Computed values

[PET-OMat-S (machine-learned potential)] Ga2CaSrH2F8 in I4/mmm, no. 139, +1% biaxial strain parallel to (100): mean atomic volume = 14 Å3/atom
[SevenNet-l3i5 (machine-learned potential)] PbZrSr2O6 in Pmm2, no. 25: mean atomic volume = 15 Å3/atom
[PBE+D3(BJ)] Nb4S3Se5 in P3m1, no. 156: mean atomic volume = 20 Å3/atom
[PBE] SiC (silicon carbide) in Cm, no. 8: mean atomic volume = 11 Å3/atom; vs experimental value: SiC (R3m): volume 10.35 Å³/atom (diffraction)